First-principles data

| compound | symmetry | case | functional | remark | theoretical least direct gap [eV] | experiment |
|---|---|---|---|---|---|---|
| Ba2YGaTe5 | Cmc21 | - | r²SCAN | - | 0.77 | band gap = 1.08 eV (powder, diffuse reflectance) |
| CaI2 | P-3m1, No. 164 | - | HSE | - | 5.39 | - |
| CaPtO3 | Cmcm, No. 63 | - | r²SCANh | - | 2.80 | - |
| spinel ZnCr2O4 | - | - | BLYP | - | 1.70 | - |
| monoclinic KClO3 | - | - | GGA-PBEsol | - | 5.39 | band gap = 8.0 eV (reflection and photoemission yield spectra) |
| KSb5S8 | Pc, No. 7 | structure from r2SCAN with the rVV10 vdW correction | PBE0 | - | 2.86 | optical gap = 1.82 eV (crystalline) |
| SrSeO4 | P21/c | - | PBE0 | - | 6.83 | - |
| Na6Si3OS8 | P21/c | on the r2SCAN structure | r²SCANh | - | 4.80 | - |
| Tl2Hg3Te4 | C2/c, No. 15 | - | HSE | - | 1.54 | optical gap = 0.9 eV (at an unstated temperature) |
| SmBiW2O9 | Pnma | - | PBE0 | 4f levels left out | 5.22 | - |
| K3Cr2P3S12 | P21/c, No. 14 | - | HSE06+D3 | it relaxed far from the starting structure | 3.12 | - |
| chalcopyrite AgGaSe2 | - | - | HSE06+D3 | - | 1.52 | band gap = 1.8 eV |
| chalcopyrite MgSiP2 | I-42d, No. 122 | geometry: r2SCAN | an optimally tuned hybrid | - | 2.22 | band gap = 2.34 eV (chalcopyrite, UV-vis-NIR transmittance) |
| rock salt PbSe | Fm-3m, No. 225 | - | B3LYP | - | 1.44 | smallest direct gap = 0.29 eV (rocksalt, 300 K, direct) |
| 2H-WSe2 | P63/mmc | - | RPBE | it relaxed far from the starting structure | 1.47 | smallest direct gap = 1.73 eV (2H) |
| CsLu7Se11 | Cmce, No. 64 | structure from r2SCAN with the rVV10 vdW correction | r²SCAN0 | - | 3.30 | - |
| defect chalcopyrite HgGa2Se4 | I-4, No. 82 | - | r²SCANh | - | 1.94 | smallest direct gap = 1.95 eV (thiogallate, 300 K, optical) |
| NdN | Fm-3m, No. 225 | geometry: r2SCAN | PBE0 | 4f levels left out | 1.32 | - |
| B6P | R-3m, No. 166 | - | HSE | - | 3.50 | - |
| RbAg2SbS4 | P3221, No. 154 | - | HSE | - | 1.96 | - |
| half-Heusler HfNiSn | F-43m, No. 216 | - | rVV10 | - | 1.13 | - |
| half-Heusler TiPtSn | - | - | vdW-DF3-opt2 | - | 1.48 | - |
| monoclinic GaTe | - | - | BEEF-vdW | - | 1.06 | band gap = 1.66 eV (layered, 300 K) |
| o-SiP | - | - | r²SCAN | - | 1.79 | band gap = 1.71 eV |
| Na2Zn3(SeO3)4 | C2/c, No. 15 | - | HSE | - | 5.33 | - |
| zircon-type HoPO4 | - | - | PBE+D3 | 4f levels left out | 6.06 | - |
| AgCd2GaS4 | Pmn21 | on the r2SCAN structure | HSE | - | 2.22 | band gap = 2.28 eV (single crystal, 297 K, optical absorption edge) |
| zinc blende ZnTe | - | structure from r2SCAN with the rVV10 vdW correction | HISS | - | 2.70 | band gap = 2.28 eV (298 K) |
| Ag2Mo2O7 | P-1 | - | HSEsol | - | 3.17 | smallest direct gap = 2.71 eV (diffuse reflectance) |
| Cs2CdGe3S8 | P212121, No. 19 | - | HSEsol | - | 3.51 | band gap = 3.38 eV (orthorhombic) |
| LaCuOS | P4/nmm, No. 129 | - | BLYP | - | 1.59 | band gap = 3.1 eV (298 K) |
| NaCl-type CsF | - | geometry: r2SCAN | TASK | - | 8.07 | - |